Crystal & Space group & System & Functional & Result & measured \\
\hline
LuAg2RuO4 & C2/m & - & PBE & magnetic moment per atom 0.12 μB/atom & - \\
LaZn & Pm-3m & - & LDA & C44 37.15 GPa; Poisson's ratio (Voigt–Reuss–Hill average) 0.291; longitudinal wave velocity of the polycrystalline aggregate 3.682 km/s; transverse wave speed cT in a polycrystalline solid 1.998 km/s; Debye temperature from elastic constants 227.7 K & - \\
Ir3Ag2Cu & P3m1 & - & PET-OMat-S (machine-learned potential) & volume per atom 15.1 A^3/atom & - \\
α-TeO2 & - & [110] axis strained uniaxially by -1.2% & r2SCAN & volume per atom 14.8 A^3/atom & unstrained TeO2 (P41212): volume 14.70 Å³/atom (diffraction) \\